DFT results

compound, symmetry, system, functional, remark, result, experiment
FePtNi₆, #225, -, DFT (PBEsol), doubtful: it includes the strain energy of another functional's geometry, formation energy per atom -0.04 eV per atom, -
4H-elemental silver, #194, input structure in space group P63/mmc, revTPSS, -, DOS within ~0.2 eV of E_F 0.273 states/eV per atom, -
tetrasodium orthosilicate, #2, -, DFT (PBE), -, lattice parameter a 5.646 Å; lattice parameter b 5.656 Å; cell length c 8.550 Å; ρ_calc 2.552 g/cm³; mean nearest-neighbour distance 1.966 Å; shortest Na–neighbor distance in the first coordination shell 2.296 Å, "a = 5.576 Å (on the paper's own axes), density = 2.65 g/cm³"
CoPtPdNi, #47, -, r2SCAN meta-GGA, doubtful: it includes the strain energy of another functional's geometry, formation energy per atom -0.05 eV per atom, -
BaSrHf₂O₆, #123, same cell size and shape as BaSrTi₂O₆, DFT (PBE), -, VRH shear modulus G 137.4 GPa; Hill-averaged Young's modulus 356.2 GPa; elastic stiffness constant C11 597.9 GPa; elastic stiffness constant C12 138.5 GPa; elastic stiffness constant C13 136.8 GPa, -
AlGa₂As₃, #44, -, DFT-LDA, -, formation energy per atom -0.39 eV per atom, -
MnFe₂Co, #10, "biaxial ε_∥ = -2%, (001) plane", DFT (PBE), -, longest center-to-vertex distance in the Fe coordination polyhedron 2.491 Å; perpendicular strain ε_⊥ along the (001) normal 1.633 %, -
β-silicon nitride, #176, input structure in space group P63/m, DFT (PBE), -, mean atomic volume 10.6 A^3/atom, "volume = 10.39 Å³/atom (150 K, diffraction)"
PbSrZr₂O₆, #225, -, DFT-LDA, without LO-TO splitting, highest optical phonon frequency at Γ 867 1/cm, -
titanium, #191, -, EAM (force field), -, bulk modulus K 107 GPa, bulk modulus = 107 GPa (equation of state from high pressure-temperature diffraction)
HfZrVN₃, #44, "biaxial ε_∥ = -1%, (001) plane", DFT (PBE), -, total magnetic moment per atom 0.23 Bohr magnetons per atom, -
CdZn2Ga2O6, R3m, -, DFT (PBEsol), doubtful: the gap is so narrow that the bands may be inverted, hole effective mass (harmonic mean over directions) 0.557 m0, -